## rhombohedral LiHF₂ (R3̄m, No. 166)
PET-OMAD-S (machine-learned potential) results
C44: 10.01 GPa
ν_VRH: 0.311

## tetragonal HfNbTiN₃ (I4mm, No. 107)
PET-OMat-S (machine-learned potential) results
C44: 71.44 GPa
ν_VRH: 0.301
longitudinal acoustic velocity (polycrystalline average): 6.765 km/s
polycrystalline transverse sound velocity: 3.610 km/s
elastic Debye temperature θ_D: 541.2 K

## NbSiC2 (R3m)
PET-OMAD-S (machine-learned potential) results
C44: 45.92 GPa
ν_VRH: 0.328
longitudinal acoustic velocity (polycrystalline average): 7.767 km/s
polycrystalline transverse sound velocity: 3.933 km/s
elastic Debye temperature θ_D: 570.6 K

## AgCuAl2 (R3m)
EAM (force field) results
remark: doubtful: it relaxed to a cell whose proportions differ from the given one's by over 8%
C44: 32.20 GPa
ν_VRH: 0.355
longitudinal acoustic velocity (polycrystalline average): 5.124 km/s
polycrystalline transverse sound velocity: 2.429 km/s
elastic Debye temperature θ_D: 325.1 K

## hexagonal InI (P6₃/mmc, No. 194)
MACE-MPA-0 (machine-learned potential) results
remark: doubtful: it relaxed to a cell whose proportions differ from the given one's by over 8%
C44: 11.12 GPa
ν_VRH: 0.340

## cubic AuIn₂ (Fm3̄m, No. 225)
PBEsol results
C44: 23.89 GPa
ν_VRH: 0.359
longitudinal acoustic velocity (polycrystalline average): 3.099 km/s
polycrystalline transverse sound velocity: 1.455 km/s
elastic Debye temperature θ_D: 170.6 K
experimental value: Debye temperature = 187 K (CaF2 type, calorimetric, extrapolated to 0 K)

## tetragonal NiAgRu₂ (P4/mmm, No. 123)
PET-OMat-S (machine-learned potential) results
C44: 113.6 GPa
ν_VRH: 0.346
longitudinal acoustic velocity (polycrystalline average): 5.231 km/s
polycrystalline transverse sound velocity: 2.541 km/s
elastic Debye temperature θ_D: 353.3 K

## cooperite (PtS), P = 2.5 GPa
PET-OMAD-S (machine-learned potential) results
C44: 24.03 GPa
ν_VRH: 0.413
longitudinal acoustic velocity (polycrystalline average): 4.174 km/s
polycrystalline transverse sound velocity: 1.608 km/s
elastic Debye temperature θ_D: 207.4 K

## hexagonal TiTaN₂ (P6̄m2, No. 187)
PET-OMat-S (machine-learned potential) results
C44: 99.76 GPa
ν_VRH: 0.287
longitudinal acoustic velocity (polycrystalline average): 6.886 km/s
polycrystalline transverse sound velocity: 3.761 km/s
elastic Debye temperature θ_D: 576.3 K

## fluorite-type PtAl₂ (Fm3̄m, No. 225)
PBE results
C44: 44.90 GPa
ν_VRH: 0.363
longitudinal acoustic velocity (polycrystalline average): 4.814 km/s
polycrystalline transverse sound velocity: 2.232 km/s
elastic Debye temperature θ_D: 288.3 K

## hexagonal Ta₂WN₃ (P6̄2m, No. 189)
MACE-MPA-0 (machine-learned potential) results
C44: 89.70 GPa
ν_VRH: 0.399
longitudinal acoustic velocity (polycrystalline average): 5.534 km/s
polycrystalline transverse sound velocity: 2.270 km/s
elastic Debye temperature θ_D: 344.2 K

## tetragonal ordered Si₀.₅Ge₀.₂₅Sn₀.₂₅ (P4̄m2, No. 115), (001)-plane biaxial strain: -1.5%
PBEsol results
C44: 55.90 GPa
E_strain: 4.266 meV atom⁻¹
mean biaxial stress (tension positive): -1.971 GPa
ν_VRH: 0.246
longitudinal acoustic velocity (polycrystalline average): 5.615 km/s
polycrystalline transverse sound velocity: 3.257 km/s

## B2 NiAl (Pm-3m)
PBEsol results
C44: 128.6 GPa
ν_VRH: 0.302
longitudinal acoustic velocity (polycrystalline average): 6.789 km/s
polycrystalline transverse sound velocity: 3.619 km/s
elastic Debye temperature θ_D: 529.9 K
experimental value: C44 = 116.8 GPa (single crystal), Poisson's ratio = 0.313 (polycrystal, 295 K)

## Pt
PBEsol results
C44: 74.83 GPa
direction-averaged ω_p: 8.880 eV
ρ × λ (directional average): 3.432 10⁻¹⁶ Ω m²
ν_VRH: 0.396
longitudinal acoustic velocity (polycrystalline average): 4.171 km/s
polycrystalline transverse sound velocity: 1.735 km/s
experimental value: C44 = 76.5 GPa (fcc), plasma energy = 5.15 eV (Drude fit by eye to infrared optical constants), Poisson's ratio = 0.39 (298 K, annealed), longitudinal speed of sound = 4.08 km/s (polycrystal), transverse speed of sound = 1.79 km/s (ultrasonic)

## B2 CdAg
PBE results
C44: 47.33 GPa
ν_VRH: 0.390

## trigonal Mo₂NbCN₂ (P3m1, No. 156)
PET-OMat-S (machine-learned potential) results
C44: 167.8 GPa
ν_VRH: 0.259
longitudinal acoustic velocity (polycrystalline average): 8.287 km/s
polycrystalline transverse sound velocity: 4.727 km/s
elastic Debye temperature θ_D: 711.9 K